Simulation summary

KBa4Hf5N10 in P4/n by DFT-r2SCAN => volume 18 A^3/atom
TlBiS2 in R-3m by DFT-r2SCAN => incompressibility 46 GPa [measured: bulk modulus = 37.6 GPa]
ScZr3N in Pm-3m by DFT-r2SCAN => volume 19 A^3/atom
trigonal Li3Ag9Te2 (lithium silver telluride) in P-3, neutral Li vacancy defect (Vac(Li)) by DFT-r2SCAN => vacancy-induced change in total magnetic moment 0.00 Bohr magnetons